{"formula": "Fe6Co", "sg": "I4/mmm", "xc": "PBEsol", "ΔEf [eV per atom]": -0.01}
{"formula": "Cd2MgS6Zn3", "sg": "Pm", "xc": "vdW-DF3-opt1", "remark": "doubtful: it includes the strain energy of another functional's geometry", "ΔEf [eV per atom]": -0.92}
{"formula": "ordered Mg0.4Cd0.6S0.8Te0.2", "sg": "I-4m2", "xc": "LDA", "remark": "doubtful: it includes the strain energy of another functional's geometry", "ΔEf [eV per atom]": -0.95}
{"formula": "Ga4Al3P3Sb4", "sg": "R3m", "xc": "HSE06", "ΔEf [eV per atom]": -0.32}
{"formula": "CoTi4Zr", "sg": "P4/mmm", "xc": "HSE06", "remark": "doubtful: it includes the strain energy of another functional's geometry", "ΔEf [eV per atom]": -0.11}
{"formula": "Cd4OSSe2", "sg": "Pc", "xc": "r2SCAN", "ΔEf [eV per atom]": -0.85}
{"formula": "Ag2SnTe3", "sg": "Cmc21", "xc": "r2SCAN", "ΔEf [eV per atom]": -0.15}
{"formula": "Au2Ca5", "sg": "C2/c", "xc": "r2SCAN+D3(BJ)-ATM", "ΔEf [eV per atom]": -0.57}
{"formula": "C2GeSi2", "sg": "Cm", "xc": "PET-OMat-S (machine-learned potential)", "ΔEf [eV per atom]": 0.11}
{"formula": "Pt3S7SeSn", "sg": "Cm", "xc": "PBEsol", "remark": "doubtful: it includes the strain energy of another functional's geometry", "ΔEf [eV per atom]": -0.44}
{"formula": "α-dimagnesium tricarbide", "xc": "PET-MAD-S 1.6 (machine-learned potential)", "ΔEf [eV per atom]": -0.01, "measured": "formation enthalpy 79.5 kJ/mol (298 K)"}
{"formula": "RbSb", "sg": "P21/c", "xc": "SevenNet-0 (machine-learned potential)", "ΔEf [eV per atom]": -0.45, "measured": "RbSb (P212121): formation enthalpy -100 kJ/mol, or -0.5182 eV/atom (298.15 K, National Bureau of Standards selected value)"}